Calculated properties

Crystal; Space group; System; Method; Remark; Result; expt.
tetragonal Ba₂ScTaO₆; P4/mmm; -; revTPSS; -; calculated Eg^dir 1.270 eV; Ba2ScTaO6 (Fm-3m): band gap = 4.66 eV (powder, diffuse reflectance)
double perovskite Ba₂MnMoO₆; Fm3̄m; -; PBE; -; net magnetic moment μ 0.45 μ_B/atom; -
trigonal Al₃P₂As; P3m1; +0.75% uniaxial strain along [1-100]; PBE; -; "cell length a 3.957 Å; c-axis lattice parameter 19.39 Å; calculated density 2.765 g/cc; mean nearest-neighbour distance 2.408 Å; min. As–1NN distance 2.441 Å; distance from As to its farthest first-shell neighbor 2.483 Å"; -
Hf₃TaS₃Se₅; -; nanosheet, +2% biaxial strain in its plane; LDA; -; "DOS within ~0.2 eV of EF 0.311 states/eV per atom; ΔE vs. the undeformed cell 7.981 meV atom⁻¹; avg. in-plane σ2D (tension > 0) 1.806 N/m"; -
orthorhombic SrAg₂ZrS₄; Cmm2; -; PBE; without LO-TO splitting; highest-frequency Γ mode without LO–TO splitting 341 1/cm; -
Ta4WTi2C7; Cm; -2.4% biaxial strain in the (001) plane; r2SCAN; doubtful: the average over energy may be far from the value at the Fermi level itself, and can even change the other way; DOS within ~0.4 eV of EF 0.299 states/eV per atom; -
alpha-VSO5; P4/n; spins ferromagnetic; PBEsol; -; enthalpy of formation -1.82 eV/atom; VSO5 (phase not stated): formation enthalpy = -1309 kJ/mol (298 K)
hexagonal AgSn₂; P6/mmm; -; PBE; -; "calculated density 7.726 g/cc; mean nearest-neighbour distance 3.057 Å; cell length a 5.271 Å; c-axis lattice parameter 3.085 Å; ⟨dNN⟩ (Sn site, 11-fold coordination) 3.252 Å"; -
monoclinic Ti₂Ni₂GeSi₃; Pm; -1% uniaxial strain along [100]; MACE-MPA-0 (machine-learned potential); -; "ΔE vs. the undeformed cell 0.527 meV atom⁻¹; σ (uniaxial, tension positive) -1.194 GPa"; -
tetragonal ordered Sn₀.₅Ge₀.₅O; P4/nmm; -; optB88-vdW; -; mean atomic volume 17.2 Å³ per atom; -
CoPtSi2Ge2; R-3m; -; PET-OMat-S (machine-learned potential); -; mean atomic volume 15.7 Å³ per atom; -
wurtzite CuCl; P6₃mc; -0.5% biaxial strain in the (0001) plane; SevenNet-l3i5 (machine-learned potential); -; "ΔE vs. the undeformed cell 0.194 meV atom⁻¹; average in-plane stress (tensile positive) -0.312 GPa"; -
orthorhombic NbWCN; Pmm2; +6.75% shear strain between [010] and [001]; PET-OMat-S (machine-learned potential); -; "ΔE vs. the undeformed cell 32.87 meV atom⁻¹; shear stress τ 14.64 GPa"; -
orthorhombic Re₃B; Cmcm; -; AM05; -; DOS within ~0.2 eV of EF 0.546 states/eV per atom; -
orthorhombic AlAgCu; Imma; -; EAM (force field); -; B0 101 GPa; -
tetragonal ordered HgSe₀.₅Te₀.₅; P4̄m2; -4.5% uniaxial strain along [001]; Stillinger-Weber (force field); -; lowest zone-center optical phonon frequency (negative if imaginary) 57.95 1/cm; -
rutile GeO₂; -; started as rutile; rigid-ion Morse (force field); -; ΔE (vs. Pbcn phase) -42.78 meV atom⁻¹; -
ScInB2O6; R-3; +1.2% uniaxial strain along [1-100]; PBEsol; -; "cell length a 4.852 Å; c-axis lattice parameter 15.24 Å; calculated density 4.484 g/cc; mean nearest-neighbour distance 1.536 Å; min. In–1NN distance 2.176 Å; distance from In to its farthest first-shell neighbor 2.190 Å"; -
orthorhombic Mn₂RuPtSb₂; Pmn2₁; -; optB88-vdW; -; "DOS within ~0.4 eV of EF 0.701 states/eV per atom; spin polarisation of the electronic states near the Fermi level -7.66 %; maximum site-projected spin moment 3.210 μB"; -
CuAu-ordered GaInSb2; P-4m2; -; PBEsol; -; mean atomic volume 32.3 Å³ per atom; -
trigonal CoNiIn; P3m1; +2% biaxial strain in the (0001) plane; PBEsol; -; "cell length a 4.287 Å; c-axis lattice parameter 5.144 Å; calculated density 9.427 g/cc; mean nearest-neighbour distance 2.520 Å; min. Co–1NN distance 2.492 Å; distance from Co to its farthest first-shell neighbor 3.045 Å"; -
CaHfAs2; R-3m; -; MACE-MPA-0 (machine-learned potential); -; mean atomic volume 22.9 Å³ per atom; -
tetragonal ordered CsI₀.₅Br₀.₅; P4/mmm; -; SevenNet-0 (machine-learned potential); -; "G_VRH 3.10 GPa; E_Hill 7.92 GPa; c11 8.03 GPa; c12 3.53 GPa; c13 3.54 GPa; c33 19.34 GPa"; -
24R-SiC; R3m; -3% biaxial strain in the (0001) plane; optB88-vdW; -; me* 0.56 m₀; unstrained SiC (α, P63mc): electron mass = 0.6 m_e (averaged effective mass)
tetragonal Sr₂Pd₄As₂SbP; P4mm; +1.6% biaxial strain in the (100) plane; PBE; -; "DOS within ~0.2 eV of EF 0.451 states/eV per atom; ΔE vs. the undeformed cell 4.640 meV atom⁻¹; average in-plane stress (tensile positive) 2.260 GPa"; -
Ge5Si; P3m1; at 0.5 GPa; PBE0; -; calculated Eg^dir 1.774 eV; -
cubic NaSbF₆; Fm3̄m; -; PBE; -; me* 0.94 m₀; -
tetragonal BiBa₂NbO₆; P4/mmm; -; MACE-MPA-0 (machine-learned potential); -; mean atomic volume 16.4 Å³ per atom; -
orthorhombic FeAsCl; Pmn2₁; at 2.5 GPa; PBEsol; -; lowest zone-center optical phonon frequency (negative if imaginary) 132.0 1/cm; -
monoclinic Zr₂As₃PS₁₂; Pm; +0.75% shear strain between [001] and [010]; PBE; -; "mean nearest-neighbour distance 2.186 Å; min. Zr–1NN distance 2.589 Å; distance from Zr to its farthest first-shell neighbor 2.925 Å"; -
orthorhombic ordered Ni₂Ge₀.₅Si₀.₅; Pmc2₁; -2.4% biaxial strain in the (100) plane, other dimensions held; PET-OMat-S (machine-learned potential); -; "ΔE vs. the undeformed cell 16.83 meV atom⁻¹; average in-plane stress (tensile positive) -10.50 GPa"; -
trigonal BePbSSe; P3m1; -; TPSS; -; calculated Eg^dir 0.749 eV; -